DFT results

ScInAlGaO6 in Cm
functional: PBE
remark: doubtful: it includes the strain energy of another functional's geometry
ΔEf: -2.43 eV/atom

TiNbSi4 in Amm2, (010) surface, 7.0 Å film
functional: LDA
mean density of states in a window of roughly ±0.2 eV centred on EF: 0.500 states/eV per atom

InAlS3 in R3c, (11-20) surface, 12.6 Å film
functional: PBEsol
calculated bandgap: 1.04 eV

(100)-oriented CoMnSi surface in Pnma, film 11.2 angstroms in thickness
functional: BLYP
mean density of states in a window of roughly ±0.2 eV centred on EF: 0.693 states/eV per atom
spin polarization around the Fermi energy: -15.88 %
largest atomic spin magnetic moment: 3.508 Bohr magnetons

ordered Sc0.8In0.2N in C2/m, neutral Sc vacancy defect (Vac_Sc) (site 2 of 2), 30 atoms/cell
functional: PBEsol
mean outward displacement of first-shell atoms from the defect site: 0.151 angstrom
maximum host-atom displacement Δr_max: 0.161 angstrom

(100)-oriented Cu2SrO3 surface in Cmmm, film 3.9 angstroms in thickness
functional: PBEsol
electron affinity χ: 4.48 eV

Hf2S2SeTe in Pm
functional: r²SCAN+D3(BJ)
mean spacing of neighbouring layers: 6.274 angstrom

NbTaC in P2/m
functional: PBEsol
lattice parameter a: 4.937 angstrom
lattice parameter b: 3.102 angstrom
unit cell dimension c: 5.372 angstrom

fcc Ag, substitutional Au impurity (Au_Ag), 1/27 substitution
functional: MACE-MPA-0 (machine-learned potential)
substitutional energy: -0.18 eV

HfSSe in Cm
functional: PBE+D3(BJ)
directional harmonic mean hole mass ⟨1/mh*⟩⁻¹: 0.368 m_0

(11-20)-oriented AlGaNP surface in P3m1, film 3.5 angstroms in thickness
functional: PBEsol
surface energy σ: 0.49 J/m2

Ba2Ge in Pnma
functional: RPBE
calculated gap between the highest occupied and lowest unoccupied levels: 0.000 eV

(110)-oriented PbAuY surface in F-43m, film 9.5 angstroms in thickness
functional: r2SCAN
calculated bandgap: 0.00 eV

ordered In0.75Ga0.25P in P-43m, neutral In on the Ga site (In_Ga), 32 atoms/cell
functional: HSE06@PBE
calculated largest energy gap near the Fermi level: 1.323 eV
calculated gap between the highest occupied and lowest unoccupied levels: 1.323 eV
experiment: In0.75Ga0.25P (P63mc): band gap 1.6 eV (nanostructure, 10 K, photoluminescence assigned to band-to-band emission)

Si4GeC3 in P-43m
functional: SCAN
formation energy referenced to the F-43m phases of SiGe and SiC: 424.2 meV/atom

cubic SnBaO3 in Pm-3m
functional: PBE0
calculated bandgap: 2.80 eV
experiment: band gap 2.95 eV (cubic perovskite, single crystal, optical transmission)